Computed values

In1 Na1 Sb4 Sn2 [I4̄] / r²SCAN / magnetic moment per atom 0.00 Bohr magnetons per atom
B1 C4 Sc4 [I4/mmm] / r²SCAN / volume 12.5 Å^3/atom
Ni4 P4 Zr5 [I4/m] / r²SCAN / K_0 176 GPa
Mg2Rh3Sb [R-3m], (10-11) surface / GGA-PBEsol / surface energy 1.39 J/m²
O7 Ta1 Y3(011) [C222₁] / r²SCAN / valence band maximum below the vacuum level 6.43 eV
Be4 Er1 Ir1 [F4̄3m], temperature: 300 / r²SCAN / highest principal lattice thermal conductivity (LTC) at 300 K from an r2SCAN phonon BTE calculation 4.63 W/m-K / directionally averaged lattice thermal conductivity κ_l at 300 K for a monoisotopic composition (Peierls–Boltzmann equation, r2SCAN) 4.66 W/m-K / four-phonon scattering rate of heat-carrying phonons normalized to their total rate at 300 K (Boltzmann equation, r2SCAN functional) 8.4 % / thermal-conductivity-weighted median phonon mean free path at 300 K from r2SCAN BTE calculations 11.2 nm / κ_L along a at 300 K (BTE, r2SCAN) 4.63 W/m-K / lattice thermal conductivity along the b axis at 300 K (BTE, r2SCAN) 4.63 W/m-K
Gd2Mn2Ni5Cu3 [Cmc21], (110) surface / r²SCAN / electron work function 3.65 eV
Ge1 H2 Rb2 [P1̄], wavelength: 555, thickness: 200 / r²SCAN / ΔR between polarizations at 555 nm 13 points
Li3AgNb4O12 [Im-3] / HSE / enthalpy of formation -2.45 eV/atom
TlCuThTe3 [Cmcm] / r²SCAN+rVV10 / volume 31.8 Å^3/atom
C1 Rh2 Ta4 [Fd3̄m] / r²SCAN / K_0 269 GPa
TlNbO2F2 [Pc] / r²SCAN / computed VBM–CBM gap 3.33 eV
Ge2 N10 Sc2 Ti5 [P3̄m1] / r²SCAN+rVV10 / minimum principal-axis plasma energy ħω_p,min 0.26 eV / ratio of the second-largest to the largest principal plasma energy 1 / planar-surface α_s 48 % / visible light transmission (VLT) at 10 nm film thickness 78 % / plasmonic quality factor −ε_1/ε_2 at 633 nm 0.00 / optical reflectance for 633 nm light 7 %
Na4Ca(CN2)3 [Im-3m] / r²SCAN / enthalpy of formation -0.73 eV/atom
Cu2 S4 Si1 Sn1 [P3₁] / HSE / volume 20.4 Å^3/atom
Cs2 O1 Rb4(001) [I4/mmm] / r²SCAN / surface energy 0.08 J/m²
Al4 Cu1 Ga1 W2 [P4₂/mcm] / Meep, on r²SCAN / WGP extinction ratio at 365 nm 53.0 dB / transmittance of the wire-grid polariser at a wavelength of 365 nm 57 %
rock-salt InP [Fm-3m] / r²SCAN / density ρ 5.84 g/cm^3 / ΔE vs. competing phases 277 meV/atom / cohesive energy (E_coh) 2.99 eV/atom / density of states at the Fermi energy 0.56 per eV per atom; vs experimental value: InP (F-43m): density 4.787 g/cm³ (300 K), cohesive energy 3.48 eV per atom
brannerite-type ZnV2O6 [C2/m] / r²SCAN+U (remark: without LO-TO splitting) / highest optical phonon frequency at Γ 947 cm-1; vs experimental value: highest zone-centre phonon 914 cm⁻¹ (powder, Raman)
B4 Ba1 O7 [R32] / r²SCAN / density ρ 3.49 g/cm^3 / ΔE vs. competing phases 110 meV/atom / cohesive energy (E_coh) 6.59 eV/atom; vs experimental value: B4 Ba1 O7 (monoclinic, P21/c): density 3.57 g/cm³ (single crystal)
Au1 Ba2 La1 O6 [R3̄] / r²SCAN / density ρ 7.39 g/cm^3 / ΔE vs. competing phases 12 meV/atom / cohesive energy (E_coh) 5.11 eV/atom
zircon-type ScVO₄ [I4₁/amd] / r²SCAN+U / rigidity modulus 47 GPa / Young modulus 129 GPa
Ir1 Te3 [P2₁/c], gap: HSE06, wavelength: 365, period: 100, width: 30, height: 150 / Meep, on r²SCAN+rVV10 with the gap of HSE06 / WGP extinction ratio at 365 nm 46.9 dB / transmittance of the wire-grid polariser at a wavelength of 365 nm 61 %
CuVF5 [C2/c], temperature: 300 / Boltzmann equation in r²SCAN (remark: without scattering by spins) / orientationally averaged κ_lat at 300 K from r2SCAN 3.22 W/m-K / lattice contribution to the thermal conductivity along the least conducting axis at 300 K, calculated by solving the BTE with the r²SCAN functional 1.79 W/m-K / ratio of κ_L in the most conductive direction to that in the least conductive at 300 K (Boltzmann transport, r²SCAN) 2.38
Sc5 Se4(011̄2) [R3̄m] / GGA-PBEsol / surface energy 0.97 J/m²
Ba17 O16 [I4/m] / optB86b-vdW / volume 21.7 Å^3/atom
B1 Ba3 N3 [P2₁2₁2₁] / r²SCAN / enthalpy of formation -0.98 eV/atom
ThSnNSeI [Pmmn], (013) surface / r²SCAN (remark: perhaps lowered by a distortion) / surface energy 0.44 J/m²
HfTa2Nb5 [Cmmm] / r²SCAN / K_0 167 GPa
LiHf2Ge2 [P4/mbm] / GGA-PBEsol / volume 17.3 Å^3/atom
Li2BeSnTe4 [I-42m] / r²SCAN+rVV10 / enthalpy of formation -0.60 eV/atom
PbFCl-type TbOCl / r²SCAN / K_0 85 GPa